DFT results

Task: estimate the PET-OMAD-S (machine-learned potential) result for monoclinic Pb₂Si₂CGe₃ (Cm).
Answer: mean atomic volume 22.6 Å^3/atom

Q: What does r2SCAN give for tetragonal GaZn₂Cu₄Mg (P4/mmm)?
A: The mean atomic volume is 13.1 Å^3/atom.

Q: What does HSE06+D3(BJ) give for triclinic Mo₂O₂Br₇Cl (P1)?
A: The mean atomic volume is 25.1 Å^3/atom.

Q: What does GFN1-xTB (tight binding) give for triclinic SnGe₇Si₄ (P1) (biaxial ε_∥ = +1.6%, (001) plane)?
A: The mean atomic volume is 24.5 Å^3/atom.

Q: What does PBEsol give for B2 IrAl (Pm-3m) (+0.75% biaxial strain in the (110) plane)?
A: The mean atomic volume is 13.5 Å^3/atom.

Q: What does HSE06 give for MgZnSe2 (I-42d)?
A: The mean atomic volume is 24.8 Å^3/atom.

When unstrained ZnO (P63mc) is measured, the volume is 11.90 Å³/atom (293 K, diffraction).
Task: estimate the r²SCAN50 result for rock-salt ZnO (Fm3̄m) (uniaxial strain ∥ [001]: -0.5%).
Answer: mean atomic volume 9.4 Å^3/atom

Q: What does PBEsol give for rhombohedral GeSi₈C (R3m)?
A: The mean atomic volume is 18.3 Å^3/atom.

Q: What does PBEsol give for hexagonal TiSiO₄ (P6₃mc)?
A: The mean atomic volume is 20.5 Å^3/atom.

Task: estimate the optB88-vdW result for monoclinic Al₂Si₂O₇ (C2/m).
Answer: mean atomic volume 10.1 Å^3/atom

Q: What does r2SCAN give for rhombohedral Zn₂Cd₂CaTe₅ (R3m) (uniaxial strain ∥ [0001]: +0.75%)?
A: The mean atomic volume is 34.1 Å^3/atom.

Q: What does r2SCAN give for tetragonal AgCo₂Hf (P4/mmm)?
A: The mean atomic volume is 14.1 Å^3/atom.

Q: What does PBEsol give for tetragonal AuCoBa₂N (P4/mmm)?
A: The mean atomic volume is 22.5 Å^3/atom.

Q: What does LDA give for orthorhombic MoNb (Cmmm)?
A: The mean atomic volume is 15.9 Å^3/atom.

Measurements on MgAgSb (I-4c2) find a volume of 22.27 Å³/atom (diffraction).
Task: estimate the HSE06 result for β-MgAgSb (P4/nmm).
Answer: mean atomic volume 22.3 Å^3/atom

Q: What does r2SCAN give for rhombohedral Cu₄CaP₂ (R3̄m)?
A: The mean atomic volume is 14.7 Å^3/atom.

In experiments on GaAgTe2 (I-42d), the volume is 29.51 Å³/atom (diffraction).
Task: estimate the PBEsol result for triclinic GaAgTe₂ (P1).
Answer: mean atomic volume 29.4 Å^3/atom

Q: What does SOGGA give for CaAg4P2 (Cmmm) (at 10 GPa)?
A: The mean atomic volume is 16.1 Å^3/atom.

When Rb2Se (Fm-3m) is measured, the volume is 42.97 Å³/atom (diffraction).
Task: estimate the mBEEF result for antifluorite Rb2Se (Fm-3m).
Answer: mean atomic volume 44.2 Å^3/atom

Q: What does PBEsol+D3(BJ) give for orthorhombic Mg₃K₂GeP₄ (C222)?
A: The mean atomic volume is 22.4 Å^3/atom.

Task: estimate the HSE06+D3(BJ) result for trigonal Ga₃Au₃S₃Te₂Se (P31m).
Answer: mean atomic volume 22.8 Å^3/atom

In experiments on PtS (P42/mmc), the volume is 18.36 Å³/atom (diffraction).
Q: What does GFN1-xTB (tight binding) give for tetragonal PtS (P4₂/m)?
A: The mean atomic volume is 17.8 Å^3/atom.

Task: estimate the PBEsol+D3(BJ) result for CsMg2Hg2As3 (Pmmm).
Answer: mean atomic volume 24.3 Å^3/atom

Q: What does PBEsol give for tetragonal Ru₂NbHf₃ (I4̄m2)?
A: The mean atomic volume is 17.5 Å^3/atom.